DFT results

Compound	Space group	Theory	Calculated minimum direct band gap [eV]	measured
fluorite-type SrCl2	Fm-3m	LDA	5.160	band gap 7.5 eV (Cl K and L2)